DFT results

half-Heusler HfPtGe
functional: DFT-PBEsol
remark: doubtful
⟨ε_∞⟩: 17.00
n_∞ (orientational average): 4.122

SrCa₅O₆ (space group C2/m)
functional: DFT-r2SCAN
mean O-site bond distance (CN = 6): 2.431 Å

Ni₃SnN (space group Pm-3m), -1.5% isotropic strain within the (111) plane
functional: MACE-MPA-0 (machine-learned potential)
strain energy: 2.774 meV atom⁻¹
average in-plane stress (σ_xx + σ_yy)/2 (tensile > 0): -2.620 GPa

MgZn₂S₃ (space group P3m1), constrained to the MgCd₂S₃ lattice
functional: DFT-HSE06
calculated bandgap energy: 2.76 eV

In3GaPSb3 (space group Pm)
functional: SOGGA
V/N: 30.3 Å³ per atom

Ti₅Ru (space group Cmmm)
functional: DFT-PBEsol
DOS near E_F (about ±0.2 eV): 1.273 states/eV per atom

Y₃NbN₄ (space group Cmmm)
functional: SevenNet-0 (machine-learned potential)
V/N: 13.6 Å³ per atom

ordered In₀.₂Ga₀.₈Sb (space group Imm2)
functional: PET-OMAD-S (machine-learned potential)
bulk modulus K: 46 GPa

ordered Si₀.₅Sn₀.₅ (space group Fmmm), -0.8% isotropic strain within the (010) plane
functional: DFT-r2SCAN
lattice parameter a: 4.128 Å
cell parameter along the b axis: 10.03 Å
unit-cell parameter c: 10.91 Å
crystal density: 4.321 g/cm^3
average nearest-neighbour interatomic distance: 2.514 Å
shortest bond length from Si to its first coordination sphere: 2.409 Å

Co₂MnIn (space group Fm-3m)
functional: r²SCAN+rVV10
total magnetic moment per atom: 1.44 Bohr magnetons per atom

ScAlO₃ (space group R3c)
functional: PET-OMAD-S (machine-learned potential)
V/N: 9.7 Å³ per atom
lab value: ScAlO3 (Pnma): volume 9.30 Å³/atom (diffraction)

Rb₂NaHgF₆ (space group Fm-3m)
functional: DFT-HSE06
calculated bandgap energy: 0.00 eV

TaCoIrAl (space group Pmmm), constrained to the TaRuIrAl lattice
functional: DFT-HSE06
total magnetic moment per atom: 0.42 Bohr magnetons per atom

LiCdPTe4 (space group I-4), -1.6% uniaxial strain along [110]
functional: DFT-r2SCAN
strain energy: 0.438 meV atom⁻¹
uniaxial stress σ (positive in tension): -0.255 GPa

SrMg₂P₂ (space group P-3m1), +1.6% [0001] uniaxial strain
functional: DFT-r2SCAN
lattice parameter a: 4.282 Å
unit-cell parameter c: 7.372 Å
crystal density: 2.812 g/cm^3
average nearest-neighbour interatomic distance: 2.704 Å
shortest bond length from Mg to its first coordination sphere: 2.590 Å
longest Mg bond length in the first coordination shell: 2.656 Å

Y2ZrScP2 (space group Immm)
functional: DFT (LDA)
V/N: 19.6 Å³ per atom

BaNbP₂O₈ (space group C2/m), +0.75% [100] uniaxial strain
functional: OFR2
remark: doubtful: a missing or small moment may come from starting with too little spin, or none
calculated bandgap energy: 0.00 eV

VW₂C₂ (space group Immm)
functional: PBEsol+DMFT
largest lasting magnetic moment of any d shell in the paramagnetic regime: 0.129 Bohr magnetons
maximum short-time (τ = 0) d-shell moment: 1.758 Bohr magnetons
quasiparticle mass renormalization: 1.093

Al3BN2As2 (space group P3m1)
functional: rMS-RPBEl
V/N: 14.3 Å³ per atom

BeSe₂ (space group Pa-3)
functional: DFT-PBEsol
remark: without LO-TO splitting
maximum zone-center phonon frequency (no LO-TO splitting): 339 1/cm

B1 PbTe, +3.6% [111] uniaxial strain
functional: DFT (LDA)
V/N: 33.0 Å³ per atom
lab value: unstrained PbTe (Fm-3m): volume 33.60 Å³/atom (diffraction)

PbHfO3 (space group Ima2)
functional: SCAN+rVV10
formation energy per atom: -2.79 eV atom⁻¹

NbAuPd (space group Cmme)
functional: HISS
V/N: 16.6 Å³ per atom

W3SiGe5 (space group C2), +1.8% shear strain between [001] and [010]
functional: DFT-r2SCAN
remark: without LO-TO splitting
maximum zone-center phonon frequency (no LO-TO splitting): 354 1/cm

SrPtGa (space group P6₃/mmc)
functional: DFT-r2SCAN
V/N: 24.2 Å³ per atom

ZrRh₂Cu (space group Fm-3m)
functional: DFT-PBEsol
V/N: 14.7 Å³ per atom

CdZn3Hg2S5Se (space group Cm), +2.4% biaxial strain in the (001) plane
functional: Stillinger-Weber (force field)
wavenumber of the lowest-lying optical phonon at the Brillouin zone centre (negative if imaginary): 51.19 1/cm

GaAl₂P₃ (space group P3m1), at a pressure of 8 GPa
functional: DFT-r2SCAN
volumetric change: -7.269 %

KLuTe₂ (space group R-3m)
functional: DFT-HSE06
calculated direct band gap: 3.167 eV

Zr₃AlC₂N₂ (space group P3m1), constrained to the Nb₃AlC₂N₂ lattice
functional: DFT-HSE06
calculated bandgap energy: 0.00 eV

MnCuZn6 (space group P4/mmm), -2% biaxial strain in the (001) plane
functional: DFT-r2SCAN
V/N: 13.6 Å³ per atom

InAl2Ga4P4Sb3 (space group Cm)
functional: DFT-HSE06
formation energy per atom: -0.37 eV atom⁻¹